Simulation summary

GGA-PBEsol predicts that F2 Hg1 in P42/mnm (remark: doubtful) has a mean clamped-ion dielectric constant of 3.318 and a directionally averaged long-wavelength refractive index of 1.821.
GGA-PBEsol gives Ga1 O7 Sc1 Si2 in C2 (at 15 GPa) a maximum distance from Ga to its first-shell neighbors of 2.006 Å and a ΔV/V of -7.841 %.
MACE-MPA-0 (machine-learned potential) predicts that ScPb2TaSe6 in Fm-3m has a ΔEf of -0.62 eV per atom.
LDA gives La2ScV in Pmm2 (on the lattice of La2ScNb) a DOS within ~0.2 eV of EF of 1.788 states/eV per atom, a spin polarisation of the electronic states near the Fermi level of -0.27 % and a largest on-site spin moment of 1.226 μB.
r²SCAN gives InAlN2 in P3m1 (at 3 GPa) a computed Eg (direct) of 1.432 eV. When Al0.5In0.5N (alloy, wurtzite, P63mc) is measured, the optical gap is 2.56 eV (film, sputtered on sapphire, degenerate n-type 10^20-10^21 cm-3, Burstein-Moss shifted).
PET-OMat-S (machine-learned potential) gives Co2 Fe2 Ni1 Pd1 in Cm a volume per atom of 12.0 Å3/atom.
LDA predicts that LiBeAs in P4/nmm (-2% uniaxial strain along [100]) has a c of 6.096 Å, a theoretical density of 3.726 g/cm³, a mean nearest-neighbour (NN) spacing of 2.382 Å, a distance from arsenic to the closest atom in its first coordination shell of 2.276 Å, a maximum distance from As to its first-shell neighbors of 2.303 Å and an avg. transverse strain εT of 0.228 %. As measured, unstrained LiBeAs (ZrSiS type, P4/nmm) has a = 3.749, c = 6.219 Å (single crystal, X-ray diffraction) and a density of 3.41 g/cm³ (single crystal).
PBEsol+D3 predicts that In2AlN3 in I-4m2 has an electron band mass of 0.07 m_e.
PET-OMat-S (machine-learned potential) predicts that Pb1 Se1 Sn1 Te1 in P4/mmm (biaxially strained by +1.2% in the (001) plane) has a strain energy of 3.048 meV atom⁻¹ and a half-trace of the in-plane stress tensor (compression negative) of 1.240 GPa.
HSE06@PBE predicts that Br3 Cl3 Cs2 Sn2 in P4mm (+1.6% biaxial strain in (110), no Poisson relaxation) has a computed Eg (direct) of 1.366 eV. Measurements on unstrained CsSnCl1.5Br1.5 (alloy, Pm-3m) find a band gap of 2.26 eV (diffuse reflectance).
vdW-DF-C09 predicts that a sheet of Ge1 S1 Se1 (keeping the HfSSe lattice) (remark: doubtful) has an ionization energy of 6.19 eV.
rev-vdW-DF2 gives Al1 N1 a volume per atom of 10.6 Å3/atom. Experimentally, it has a volume of 10.43 Å³/atom (diffraction).
WC gives Cd2 S2 Se1 Zn1 in I-4m2 (biaxially strained by -0.5% in the (001) plane) a strain energy of 0.233 meV atom⁻¹ and a half-trace of the in-plane stress tensor (compression negative) of -0.288 GPa.
rSCAN gives Co3NiSi4 in R3 a DOS within ~0.2 eV of EF of 0.387 states/eV per atom.
GFN1-xTB (tight binding) gives Ge2 Si3 in R3m (biaxially strained by +3% in the (0001) plane) a strain energy of 19.19 meV atom⁻¹ and a half-trace of the in-plane stress tensor (compression negative) of 4.196 GPa.
SevenNet-0 (machine-learned potential) gives Hf2 Se6 Sn1 in Immm (remark: doubtful: it relaxed to a cell whose proportions differ from the given one's by over 8%) a lowest Γ-point phonon frequency excluding acoustic modes (imaginary reported as negative) of 33.31 cm^-1.
PET-OMAD-S (machine-learned potential) predicts that C1 Ge1 Pb1 in P3m1 (remark: without LO-TO splitting) has a highest Γ-point phonon frequency of 684 cm^-1.
PBE+D3(BJ) gives SiSe2 in Ibam (on the lattice of SiS2) a GH of 10.65 GPa and a Young's modulus (Voigt–Reuss–Hill average) of 28.46 GPa.
GGA-PBE predicts that Nb5N6 in P63/mcm (-1.5% biaxial strain in the (10-10) plane) has a volume per atom of 11.0 Å3/atom. Experimentally, unstrained Nb5N6 (P63/mcm) has a volume of 11.02 Å³/atom (diffraction).
HSE predicts that Ge1 Se1 Sn4 Te4 in R3m (at 4.5 GPa) (remark: doubtful: the step to a band edge, which was taken from another method's bands, may not hold here) has a computed Eg of 0.18 eV.
PBE+U gives F12 K2 Ni3 Sn1 in R-3m a length of lattice vector a of 7.298 Å and a c of 19.06 Å.
MACE-MPA-0 (machine-learned potential) gives Ni1 Pt1 Si2 Sm1 in I4mm (remark: without LO-TO splitting) a highest Γ-point phonon frequency of 321 cm^-1.
MACE-MPA-0 (machine-learned potential) predicts that Cs2 Rb1 Se8 Ta1 in I-42m (remark: doubtful: it relaxed to a cell whose proportions differ from the given one's by over 8%) has a ΔEf of -0.74 eV per atom.
GGA-PBEsol predicts that C3 N1 Zr4 in R-3m (biaxially strained by -2.25% in the (0001) plane) has a length of lattice vector a of 3.212 Å, a c of 32.54 Å, a theoretical density of 7.112 g/cm³, a mean nearest-neighbour (NN) spacing of 2.276 Å, a distance from carbon to the closest atom in its first coordination shell of 2.256 Å and a maximum distance from C to its first-shell neighbors of 2.331 Å.